Simulation summary

r2SCAN+D3(BJ)-ATM gives In2O3 (space group Pbcn) (+4.5% biaxial strain in the (001) plane) (remark: without LO-TO splitting) a highest phonon wavenumber at q = 0 (without LO–TO splitting) of 623 cm⁻¹. In the lab, In2O3 (Ia-3) shows a highest zone-centre phonon of 636 cm⁻¹ (at 10 K, by Raman spectroscopy, on a single crystal).
HSE06 hybrid DFT predicts that zinc-blende BeTe has a theoretical minimum direct band gap of 4.493 eV. In the lab, BeTe (F-43m) shows a smallest direct gap of 4.1 eV (298 K).
HSE06 hybrid DFT gives GaAgZr2 (space group P4/mmm) (remark: without LO-TO splitting) a highest phonon wavenumber at q = 0 (without LO–TO splitting) of 214 cm⁻¹.
DD-r2SCANH predicts that tetragonal BaO2 (-3% uniaxial strain along [100], other dimensions held) has a theoretical minimum direct band gap of 5.169 eV.
DFT (PBEsol) predicts that Ba3GeSn2O9 (space group P-3m1) (on the lattice of Ba3PbSn2O9) has an average DOS within approximately ±0.4 eV of the Fermi level of 0.308 states/eV per atom.
DFT (PBEsol) gives AgTiZr2 (space group P42/mmc) (remark: without LO-TO splitting) a highest phonon wavenumber at q = 0 (without LO–TO splitting) of 238 cm⁻¹.
rSCAN gives RhCu3 (space group Cmmm) a heat of formation of 0.03 eV atom⁻¹.
r2SCAN+D3(BJ)-ATM gives IrLiSe2 (space group P-3m1) (on the lattice of LiIrS2) (remark: doubtful) a total (electronic + ionic) dielectric constant of 17.1.